With r2SCAN+rVV10, we obtain for FePt2Zn (space group P4/mmm) a net moment of 0.93 μB/atom.

When CuInS2 (I-42d) is measured, the volume is 21.04 Å³/atom (diffraction). Calculations on CuInS$_2$ (space group P3m1) with SevenNet-0+D3(BJ) (machine-learned potential) yield a volume of 19.1 Å³/atom.

With PET-OMAD-S (machine-learned potential), we obtain for Ag$_2$BMg$_2$Pt$_4$ (space group I4/mmm) a shear modulus (Hill average) of 33.85 GPa, a Young's modulus (Hill average) of 94.67 GPa, an elastic constant C11 of 274.3 GPa, an elastic constant C12 of 98.45 GPa, an elastic constant C13 of 110.4 GPa and an elastic constant C33 of 217.4 GPa.

Calculations on Ag$_2$CaP$_2$Sr (space group P$\bar{3}$m1) with PET-MAD-S 1.6 (machine-learned potential) yield a lowest optical phonon at the zone centre (negative if imaginary) of 77.21 cm⁻¹.

Calculations on Al$_2$Cs$_2$S$_3$Se (space group Pm) with HSE06 (remark: doubtful: it includes the strain energy of another functional's geometry) yield an energy of mixing from CsAlS2 and CsAlSe2 in the Ama2 structure of -2.837 meV/atom.

Calculations on C$_4$HfTa$_3$ (space group Pm$\bar{3}$m) with rSCAN yield a volume of 11.4 Å³/atom.

With PBE0, we obtain for Cu2CdSiSSe3 (space group Cm) (+1.6% uniaxial strain along [100]) a volume of 21.9 Å³/atom.

With PET-OMat-S (machine-learned potential), we obtain for ZnGa2SiN4 (space group I-42m) an energy of formation of -0.67 eV/atom.

Calculations on Ir$_3$Ni$_2$ (space group C2/m) with r2SCAN (remark: without LO-TO splitting) yield a top optical phonon of 240 cm-1.

Calculations on Si5C3Sn2 (space group Imm2) with r2SCAN yield a volume of 16.1 Å³/atom.

With MACE-MPA-0+D3(BJ) (machine-learned potential), we obtain for AlAsSeSi (space group P3m1) a bulk modulus of 35 GPa.

With PET-MAD-S 1.6 (machine-learned potential), we obtain for Al$_3$GaN$_6$Sc$_2$ (space group P3m1) an energy of formation of -1.46 eV/atom.

Measurements on P2SiZn (I-42d) find a static permittivity of 11.52 (average over crystal directions). Calculations on chalcopyrite-type P$_2$SiZn with r2SCAN+D3(BJ)-ATM yield a static permittivity of 11.2.

With PET-OMAD-S (machine-learned potential), we obtain for MgPtSi (space group F$\bar{4}$3m) a lowest optical phonon at the zone centre (negative if imaginary) of 195.2 cm⁻¹.

With r2SCAN, we obtain for CdLiRbS$_2$ (space group I$\bar{4}$m2) a mean electronic relative permittivity of 4.094, a long-wavelength refractive index (mean over directions) of 2.023 and a birefringence (extraordinary less ordinary index) of -0.152.

Calculations on CsFeF6 (space group R-3m) with r2SCAN+rVV10 yield a hole mass (harmonic mean over directions) of 4.816 m_e and a largest spin moment on one atom of 2.407 μB.

With OFR2, we obtain for CrTa$_3$ (space group P4/mmm) (using the Ta$_3$W cell parameters) a calculated band gap of 0.00 eV.

Calculations on NaBGeO4 (space group I-4) with HSE06 yield a calculated smallest direct gap of 6.887 eV.

With PBEsol, we obtain for MgLaCuP2 (space group P3m1) a bulk modulus of 83 GPa.

With SOGGA11, we obtain for BaSiN2 (space group I-42d) (+2.4% biaxial strain in the (110) plane, other dimensions held) an energy relative to the unstrained cell of 12.19 meV/atom and a mean in-plane stress, positive in tension of 5.819 GPa.

With HSE06, we obtain for Al$_5$N$_3$P$_2$ (space group R3m) a calculated band gap of 0.00 eV.

With PET-OMat-S (machine-learned potential), we obtain for Hf$_2$LiN$_3$ (space group P$\bar{3}$m1) a lowest optical phonon at the zone centre (negative if imaginary) of 67.50 cm⁻¹, a mean lattice thermal conductivity at 300 K of 11.79 W/(m K), a lattice thermal conductivity across the c axis at 300 K of 15.05 W/(m K), a lattice thermal conductivity along the c axis at 300 K of 5.288 W/(m K) and a mean lattice thermal conductivity at 300 K with a single isotope of each element of 11.87 W/(m K).

With PBEsol+DMFT, we obtain for CuGaMn (space group P6$_3$/mmc) a largest lasting moment of a d shell in the paramagnet of 3.283 μB and a largest instantaneous moment of a d shell of 3.487 μB.

Calculations on Mo$_3$Nb$_2$Ta (space group Cmm2) with PBEsol+DMFT yield a calculated band gap of 0.00 eV.